{"formula": "InAlPAs", "sg": "Pmm2", "case": "-1.5% biaxial strain in the (001) plane", "xc": "RPBE", "cell volume per atom [Å^3/atom]": 25.1}
{"formula": "Li2CN2", "sg": "I4/mmm", "case": "+3% biaxial strain in the (001) plane", "experimental value": "unstrained Li2CN2 (I4/mmm): volume = 11.78 Å³/atom (diffraction)", "xc": "PBEsol", "cell volume per atom [Å^3/atom]": 12.1}
{"formula": "zinc-blende BN", "experimental value": "volume = 5.91 Å³/atom (diffraction)", "xc": "PBE+D3(BJ)", "cell volume per atom [Å^3/atom]": 5.9}
{"formula": "ilmenite-type NaNbO3", "sg": "R-3", "experimental value": "volume = 12.83 Å³/atom (diffraction)", "xc": "PBE", "cell volume per atom [Å^3/atom]": 13.3}
{"formula": "VNbCN", "sg": "Pmm2", "xc": "PBE", "cell volume per atom [Å^3/atom]": 10.2}
{"formula": "zinc-blende HgS", "experimental value": "volume = 25.05 Å³/atom (diffraction)", "xc": "LDA", "cell volume per atom [Å^3/atom]": 24.7}
{"formula": "rock-salt ScN", "experimental value": "volume = 11.39 Å³/atom (diffraction)", "xc": "PBEsol", "cell volume per atom [Å^3/atom]": 11.2}
{"formula": "Ti2VCN2", "sg": "P3m1", "xc": "PET-OMat-S (machine-learned potential)", "cell volume per atom [Å^3/atom]": 9.5}
{"formula": "CsO", "sg": "Immm", "case": "+1.2% biaxial strain in the (001) plane", "experimental value": "unstrained CsO (Immm): volume = 26.11 Å³/atom (diffraction)", "xc": "PBEsol", "cell volume per atom [Å^3/atom]": 25.8}
{"formula": "AlB2", "sg": "P6/mmm", "xc": "LDA", "cell volume per atom [Å^3/atom]": 8.3}
{"formula": "CsCl-type LuHg", "sg": "Pm-3m", "experimental value": "volume = 23.46 Å³/atom (diffraction)", "xc": "optB88-vdW", "cell volume per atom [Å^3/atom]": 23.1}
{"formula": "alpha-Ta2C", "sg": "P-3m1", "case": "at 9 GPa", "experimental value": "Ta2C (P-3m1) at ambient pressure: volume = 13.77 Å³/atom (293 K, diffraction)", "xc": "r2SCAN", "cell volume per atom [Å^3/atom]": 13.4}